{"compound": "hexagonal germania", "method": "hybrid DFT (HSE06)", "computed band-gap energy [eV]": 5.48, "experimental value": "band gap = 6.6 eV (hexagonal, quartz type)"}
{"compound": "ZrTi4C5", "space_group": "I4/m", "method": "DFT-PBEsol", "cell volume per atom [Å3/atom]": 10.5}
{"compound": "Rh4Zn3Al", "space_group": "I4/mmm", "method": "SevenNet-l3i5 (machine-learned potential)", "G_VRH [GPa]": 53.97, "VRH Young's modulus [GPa]": 147.5, "single-crystal elastic constant C11 [GPa]": 281.7, "single-crystal elastic constant C12 [GPa]": 112.8, "single-crystal elastic constant C13 [GPa]": 162.3, "single-crystal elastic constant C33 [GPa]": 220.7}
{"compound": "ScZrRuCo", "space_group": "P4mm", "system": "biaxially strained by +2.4% in the (100) plane", "method": "DFT (r2SCAN)", "lowest zone-center optical phonon frequency (negative if imaginary) [cm^-1]": 114.5}
{"compound": "ZnAlAsSe", "space_group": "R3m", "method": "PBEsol+D3", "formation energy [eV/atom]": -0.55}
{"compound": "Ba5SrO2S4", "space_group": "C2/m", "method": "hybrid DFT (HSE06)", "maximum phonon frequency at Γ (simulation cell) [cm^-1]": 308.4, "formation energy referenced to the P-3m1 phases of Ba3OS2 and Sr3OS2 [meV/atom]": 0.388}
{"compound": "NbIrRhPt", "space_group": "Pmmm", "method": "vdW-DF3-opt2", "cell volume per atom [Å3/atom]": 15.0}
{"compound": "SrZn2TeO6", "space_group": "R-3", "method": "DFT (r2SCAN)", "remark": "without LO-TO splitting", "highest optical phonon frequency at Γ [cm^-1]": 685}
{"compound": "Sr2HfO4", "space_group": "Pbam", "system": "biaxially strained by +3% in the (001) plane", "method": "HSE06+BSE", "n(589 nm) with excitonic effects": 2.046}
{"compound": "NbTaAl2", "space_group": "Cmmm", "method": "rev-vdW-DF2", "remark": "doubtful: it includes the strain energy of another functional's geometry", "formation energy [eV/atom]": -0.24}
{"compound": "Cd3Hg2Te5", "space_group": "R3m", "method": "hybrid DFT (HSE06)", "electron effective mass m* [mₑ]": 0.05}
{"compound": "Mg3MoW2Rh6", "space_group": "Cmmm", "method": "optB88-vdW", "remark": "doubtful: it includes the strain energy of another functional's geometry", "formation energy [eV/atom]": -0.36}
{"compound": "Sc2TiRh3", "space_group": "Cmmm", "method": "hybrid DFT (HSE06)", "computed band-gap energy [eV]": 0.00}
{"compound": "Zr2TeSe6", "space_group": "C2/m", "method": "OFR2", "remark": "doubtful: it includes the strain energy of another functional's geometry", "formation energy [eV/atom]": -0.96}
{"compound": "V4CN3", "space_group": "Cmm2", "method": "rev-vdW-DF2", "near-Fermi-level density of states (DOS, window half-width ≈ 0.2 eV) [states/eV per atom]": 0.589}
{"compound": "CaPr2S3", "space_group": "P-3m1", "method": "PET-OMat-S (machine-learned potential)", "single-crystal elastic constant C44 [GPa]": 55.47, "isotropic Poisson ratio (VRH)": 0.283, "longitudinal wave velocity of the polycrystalline aggregate [km/s]": 4.921, "polycrystalline transverse sound velocity [km/s]": 2.708, "Debye temperature Θ_D from the average sound velocity [K]": 310.9}
{"compound": "CdZn3S4", "space_group": "Amm2", "method": "DFT-PBEsol", "remark": "without LO-TO splitting", "highest optical phonon frequency at Γ [cm^-1]": 331}
{"compound": "Y2PtIn", "space_group": "P4/mmm", "method": "DFT-PBEsol", "formation energy [eV/atom]": -0.86}
{"compound": "MgHfN2", "space_group": "R-3m", "system": "external pressure of 7.5 GPa", "method": "hybrid DFT (HSE06)", "computed E_g (direct) [eV]": 3.464}
{"compound": "4H hexagonal elemental silver", "system": "under uniaxial strain of -1.2% in the [11-20] direction", "method": "DFT (r2SCAN)", "unit cell dimension a [angstrom]": 2.913, "cell length c [angstrom]": 9.470, "density [g/cc]": 10.39, "average nearest-neighbour interatomic distance [angstrom]": 2.875, "distance from silver to the closest atom in its first coordination shell [angstrom]": 2.875, "d_max from Ag to its first coordination shell [angstrom]": 2.913, "experimental value": "unstrained Ag (Fm-3m): density = 10.5 g/cm³ (pure); unstrained Ag (P63/mmc): a = 2.886, c = 10 Å (diffraction)"}
{"compound": "alpha-silver gallium oxide", "space_group": "R-3m", "system": "under uniaxial strain of -1.5% in the [1-100] direction", "method": "BLYP+D3(BJ)", "cell volume per atom [Å3/atom]": 12.4, "experimental value": "unstrained AgGaO2 (Pna21): volume = 13.59 Å³/atom (293 K, diffraction)"}
{"compound": "gold", "method": "DFT (r2SCAN)", "near-Fermi-level density of states (DOS, window half-width ≈ 0.2 eV) [states/eV per atom]": 0.270, "⟨v_F⟩ [10⁵ m/s]": 14.27, "direction-averaged Drude plasma frequency [eV]": 9.134, "direction-averaged ρλ [10⁻¹⁶ Ω m²]": 8.525, "experimental value": "plasma energy = 9.1 eV (Drude model parameter)"}
{"compound": "SrPtH2", "space_group": "R-3m", "method": "hybrid DFT (HSE06)", "average nearest-neighbour interatomic distance [angstrom]": 1.869, "unit cell dimension a [angstrom]": 4.350, "cell length c [angstrom]": 12.44, "mean distance between the strontium site and the 6 closest atoms [angstrom]": 2.548}
{"compound": "LiSr2PO", "space_group": "P4/mmm", "system": "on the lattice of LiSr2AsO", "method": "hybrid DFT (HSE06)", "average nearest-neighbour interatomic distance [angstrom]": 2.496, "mean distance between the phosphorus site and the 12 closest atoms [angstrom]": 3.363}
{"compound": "LaFe2SiP", "space_group": "I4mm", "method": "hybrid DFT (HSE06)", "single-crystal elastic constant C33 [GPa]": 141.2, "single-crystal elastic constant C44 [GPa]": 106.8, "isotropic Poisson ratio (VRH)": 0.190, "longitudinal wave velocity of the polycrystalline aggregate [km/s]": 6.289, "polycrystalline transverse sound velocity [km/s]": 3.892, "Debye temperature Θ_D from the average sound velocity [K]": 512.5}
{"compound": "Mo2RuAl3", "space_group": "P6_3/mmc", "method": "MACE-MPA-0 (machine-learned potential)", "single-crystal elastic constant C44 [GPa]": 77.94, "isotropic Poisson ratio (VRH)": 0.309, "longitudinal wave velocity of the polycrystalline aggregate [km/s]": 6.370, "polycrystalline transverse sound velocity [km/s]": 3.351, "Debye temperature Θ_D from the average sound velocity [K]": 456.1}
{"compound": "CuSbN2", "space_group": "I-42d", "method": "DFT (r2SCAN)", "remark": "without LO-TO splitting", "highest optical phonon frequency at Γ [cm^-1]": 637}
{"compound": "GaAlAs2", "space_group": "R-3m", "method": "DFT-PBEsol", "resistivity–mean free path product in the basal plane [10⁻¹⁶ Ω m²]": 9.576, "ρλ along the c-axis [10⁻¹⁶ Ω m²]": 8.245}
{"compound": "Ir2In3", "space_group": "P-3m1", "method": "DFT (r2SCAN)", "formation energy [eV/atom]": -0.23}
{"compound": "In2Ga5Sb7", "space_group": "R3m", "method": "MGGAC", "electron effective mass m* [mₑ]": 0.15}
{"compound": "Cd2MgSeTe2", "space_group": "Cm", "method": "HSE12s", "computed band-gap energy [eV]": 1.96}
{"compound": "Mn2PtGe", "space_group": "P4/mmm", "method": "DFT-PBEsol", "near-Fermi-level density of states (DOS, window half-width ≈ 0.2 eV) [states/eV per atom]": 0.725, "⟨v_F⟩ [10⁵ m/s]": 2.718, "spin polarisation near the Fermi level [%]": -4.46, "G_VRH [GPa]": 81.17, "VRH Young's modulus [GPa]": 211.9, "single-crystal elastic constant C11 [GPa]": 246.1}